Crystal, Symmetry, Case, Functional, Average volume per atom [Å³/atom], lab value
Zn2SnGeN4, I-4, +1% [001] uniaxial strain, PET-OMat-S+D3(BJ) (machine-learned potential), 12.5, -
Y2Mn2CoRuGe4, C222, -, r2SCAN+rVV10, 16.8, -
MgV2S6, C2/m, "(001) biaxial strain, ε = -3%", DFT (PBEsol), 21.4, -
Ta2NbWO6, R3, -, PET-MAD-S 1.6 (machine-learned potential), 11.3, -
LuSc3N4, P4/mmm, -, r2SCAN meta-GGA, 12.0, -
ZrAlB4, Pmma, "SL with (m, n) = (2, 2)", r2SCAN+D3(BJ)-ATM, 9.3, -
BaPt3, R-3m, -1.5% [11-20] uniaxial strain, DFT (PBEsol), 23.8, -
HfZrPtS6, P3m1, +2.25% biaxial strain in the (0001) plane, rVV10, 22.3, -
Ca3In2Ge, Cmmm, -, r2SCAN meta-GGA, 26.7, -
LiMgPtSn, F-43m, -, PET-OMAD-S (machine-learned potential), 16.5, volume 16.36 Å³/atom (diffraction)
BaAs3, P21/c, -, DFT (PBEsol), 27.7, -
Hf2ZnN, R-3m, -, r2SCAN+D3(BJ)-ATM, 15.2, -